DFT results

Crystal; Symmetry; System; Theory; Result; experimental value
In2Se7; P212121; -; r²SCAN+rVV10; formation energy -0.31 eV/atom; -
Na4MoO5; P-1; -; r2SCAN; volume 12.4 Å³/atom; volume 12.72 Å³/atom (diffraction)
cubic Sc2O3; -; start: r²SCAN; GW (G0W0 from r²SCAN); calculated band gap 6.54 eV; band gap 6.0 eV (cubic)
Ba4Ge3O10; C2/c; -; r2SCAN; calculated band gap 4.36 eV; -
LuInF6; Pmn21; -; r2SCAN; volume 11.5 Å³/atom; -
Ti6O2N; P-31m; (2-1-11) surface; r2SCAN; adsorption energy of F by r2SCAN -3.02 eV; -
In2As3P3; R3m; (0001) surface; r2SCAN; adsorption energy of whole CH4 in r2SCAN -0.15 eV; -
Pd11Ag24Te; Cm; -; r2SCAN; formation energy -0.07 eV/atom; -